DFT results

compound  symmetry  system  functional  remark  result  experiment
KCu3S2  C2/m  -  DFT-HSE06  -  calculated min. direct gap 1.59 eV; ρ_calc 4.43 g/cm3; ΔE vs. competing phases 45 meV per atom  band gap = 1.46 eV (powder, UV-vis absorption), density = 4.46 g/cm³ (CsAg3S2 type, X-ray density, X-ray diffraction)
Ni3O2(BO3)  P2/m  -  r²SCAN+U  the magnetic order is undecided  magnetic moment 0.6 μ_B/atom  -
NaScTi2O6  R3  -  DFT-r2SCAN  -  formation energy per atom -3.3 eV/atom  -
Lu2O2IBr  Pmma  -  HSEsol  -  calculated band-gap energy 5.0 eV  -
GeVO3  R3c  -  r²SCAN+U  -  calculated band-gap energy 0.0 eV  -
BaSiB2O6  P3_2  -  DFT-r2SCAN  -  magnetic moment 0.0 μ_B/atom  -
USbTe  P4/nmm  -  r²SCAN+rVV10  the magnetic order is undecided  maximum on-site magnetic moment 2.60 μB; μ_0M_s 0.37 T; absolute DOS spin polarization at EF 76 %; E(lowest non-FM order) − E(FM) 2 meV per magnetic atom  ordered moment = 1.93 μB (tetragonal P4/nmm, single crystal, for U, magnetization), saturation moment per atom = 0.6433 μB (2 K, vibrating-sample magnetometry)
cristobalite-type BPO4  -  gap: HSE06, wavelength: 589, thickness: 500  r²SCAN with independent particles and HSE06's gap, at 589 nm  -  n at 589 nm (for ħω < direct Eg) 1.58; Δn at 589 nm (for hν < direct Eg) 0.013  -
NaYCu2O4  P21/m  -  r²SCAN+rVV10  -  bulk modulus B0 98 GPa  -
PbCdS2  R-3m  -  DFT-r2SCAN  -  calculated min. direct gap 1.52 eV  -
AgMnF6  P-1  -  r²SCAN+U  -  volume per atom 13 Å³/atom  -
CuHg2Br5  Cm  -  r²SCAN+rVV10  -  ρ_calc 6.28 g/cm3; ΔE vs. competing phases 29 meV per atom; atomization energy per atom 2.10 eV/atom  -
rutile NiF2  P4_2/mnm  -  r²SCAN+U  -  ρ_calc 4.81 g/cm3  density = 4.72 g/cm³ (pycnometry in benzene)
Cs4RbI5  I4/m  -  DFT-r2SCAN  -  magnetic moment 0.0 μ_B/atom  -
ZnCo4O8  F-43m  -  DFT-r2SCAN  -  ρ_calc 5.59 g/cm3; ΔE vs. competing phases 46 meV per atom; atomization energy per atom 4.59 eV/atom; density of states at the Fermi level 0.70 per eV per atom  -
KMgCrF6  R3m  -  r²SCAN+U  -  magnetic moment 0.0 μ_B/atom  -
K2TlH3S3  R3  -  DFT-r2SCAN  -  ρ_calc 3.05 g/cm3; ΔE vs. competing phases 12 meV per atom; atomization energy per atom 2.88 eV/atom  -
W3MoO8  P1  spin-restricted  DFT-r2SCAN  -  volume per atom 11 Å³/atom  -
IrCuB  Fddd  -  DFT-PBE  -  magnetic moment 0.0 μ_B/atom  -
Mn2PtAl2  C2/m  -  r²SCAN+rVV10  -  formation energy per atom -0.5 eV/atom  -
W3Mo2Te6Cl6  Cm  -  r²SCAN+rVV10  -  maximum on-site magnetic moment 1.97 μB; μ_0M_s 0.00 T; E(lowest non-FM order) − E(FM) -89 meV per magnetic atom  -
LiWF4  Cmmm  -  r²SCAN+U  -  ρ_calc 6.10 g/cm3; ΔE vs. competing phases 73 meV per atom  -
NaBiHf2O6  R3  -  DFT-HSE06  -  calculated min. direct gap 4.72 eV; ρ_calc 8.22 g/cm3; ΔE vs. competing phases 39 meV per atom  -
Sr2Ga3  Cmcm  -  the RPA on formation and cohesion (on PBEsol's orbitals)  -  RPA formation energy -0.49 eV/atom; RPA atomization energy per atom 2.68 eV/atom  -